Computed values

CaN2 (I4/mmm)
functional: PBE+D4
remark: doubtful: it includes the strain energy of another functional's geometry
ΔEf: -0.63 eV/atom

rhombohedral InO₃Sc (No. 155)
functional: TPSS
ΔEf: -2.59 eV/atom

monoclinic Ge₂SSe (No. 11), freestanding sheet, 1 ML
functional: SCAN
remark: doubtful: it includes the strain energy of another functional's geometry
ΔEf: -0.16 eV/atom

wurtzite aluminum phosphide (No. 186)
functional: LDA
remark: doubtful: it includes the strain energy of another functional's geometry
ΔEf: -0.60 eV/atom
lab value: AlP (F-43m): formation enthalpy = -160 kJ/mol (298 K, thermochemical tables)

orthorhombic CHfN₂Zr₂ (No. 63)
functional: PET-MAD-S 1.6 (machine-learned potential)
ΔEf: -1.71 eV/atom

SiGe (Pmma)
functional: GGA-PBEsol
ΔEf: 0.02 eV/atom

monoclinic Ag₂CuSn (No. 11)
functional: LDA
remark: doubtful: it includes the strain energy of another functional's geometry
ΔEf: 0.05 eV/atom

rhombohedral Ce₂Ir₉La (No. 160)
functional: GGA-PBEsol
ΔEf: -0.51 eV/atom

orthorhombic PtSi₂Ti (No. 31)
functional: LDA
remark: doubtful: it includes the strain energy of another functional's geometry
ΔEf: -0.66 eV/atom

tetragonal TlGaSe₂ (thallium gallium diselenide) (No. 140)
functional: GGA-PBE
ΔEf: -0.56 eV/atom

Nb3Co4Al5 (Pm)
functional: GGA-PBEsol
ΔEf: -0.25 eV/atom

monoclinic BiBr₄S₄Sb₃ (No. 6)
functional: PET-OMat-S+D3(BJ) (machine-learned potential)
ΔEf: -0.68 eV/atom

CaAg (Cmcm)
functional: GGA-PBE
ΔEf: -0.34 eV/atom
lab value: formation enthalpy = -56 kJ/mol (by solution calorimetry)

ZrTaNb4N6 (Cm)
functional: r²SCAN
ΔEf: -1.39 eV/atom

tetragonal O₆RuSnSr₂ (No. 87)
functional: GGA-PBE
remark: not the ground state
ΔEf: -1.96 eV/atom

rhombohedral GeSb₂SeTe₃ (No. 160)
functional: r²SCAN
remark: doubtful: it includes the strain energy of another functional's geometry
ΔEf: -0.11 eV/atom